Calculated properties

compound, symmetry, case, theory, remark, cell volume per atom [Å3/atom], expt.
A15 V₃Al, -, -, vdW-DF-C09, doubtful, 13.6, -
CoAl, P6/mmm, -, optB86b-vdW, -, 13.8, -
NaCuInGaTe4, I-4, -, PBEsol, -, 31.6, -
KNbO₃, Amm2, -, PBEsol, -, 12.8, volume 12.94 Å³/atom (diffraction)
RbGaF₄, P4/mmm, -, PET-MAD-S 1.6 (machine-learned potential), -, 15.3, -
InGaSe₂I₂, Cm, biaxially strained by -1.5% in the (010) plane, HSE06+D3(BJ), -, 30.5, -
TaNbPt₂Pd₈, C2/m, [100] axis strained uniaxially by +1.5%, r2SCAN, -, 15.3, -
SrCaHgGe, I-4m2, -, r2SCAN, -, 27.5, -
La₂NiSi₃, Pmm2, -, WC, -, 20.5, -
CaCu₂, Imma, -, HSE06, -, 19.2, -
rocksalt CaO, -, -, LDA, -, 13.1, "volume 13.92 Å³/atom (298 K, diffraction)"
Mn₂FeGa, F-43m, biaxially strained by -3% in the (001) plane, r2SCAN, doubtful, 12.4, -
Sn₄SSe₇, P3m1, -, BEEF-vdW, -, 29.2, -
Ba₂Au, Cmce, -, HSE06, -, 51.9, -
CdZn₇Se₂Te₆, Pmm2, biaxially strained by +1.6% in the (010) plane, PBEsol, -, 27.7, -
CsSnFBr₂, P2₁/m, -, r2SCAN+SOC, -, 31.9, -
CoPt₂NiSi₂, R3m, -, HSE06, -, 13.4, -
MoP, P-6m2, -1% biaxial strain in the (11-20) plane, BLYP, -, 15.1, unstrained MoP (P-6m2): volume 14.35 Å³/atom (diffraction)
Li₂BiSbTe₄, P2/m, -, r2SCAN, -, 29.3, -
Sr₂Hf₃O₈, C2/m, under 1.5 GPa, MACE-MPA-0 (machine-learned potential), -, 15.2, -
CuHg₂GaTeSe₂S, P1, -, HSE06, -, 26.1, -
MnFe₂Pt₃, P4/mmm, -, HSE03, not the ground state, 14.8, -
CsSnBr3, R-3c, -, HSE06, -, 39.9, -
Sc4Ga3N7, R3m, -, PET-OMat-S (machine-learned potential), -, 10.8, -
Cd₂ZnSe₃, Cc, -, vdW-DF2, -, 29.9, -
BaSrAgBi, F-43m, under 2 GPa, PET-OMat-S (machine-learned potential), -, 33.7, -
Sr₄SSe₃, P4/mmm, -, SevenNet-l3i5 (machine-learned potential), -, 30.4, -
KCe₂FeO₆, R-3, -, CHGNet 0.3.0+D3(BJ) (machine-learned potential), -, 15.5, -
ZrO₂, P4₂/nmc, under 10 GPa, r2SCAN, -, 10.8, ZrO2 (P42/nmc) at ambient pressure: volume 11.13 Å³/atom (diffraction)
α-BaZrP₂O₈, -, -, r2SCAN, -, 15.0, -
NiTi, P2₁/m, [100] axis strained uniaxially by +1%, LDA, -, 12.9, unstrained NiTi (P21/m): volume 13.68 Å³/atom (diffraction)
Y₂GeS, I-42d, -, BEEF-vdW, -, 32.1, -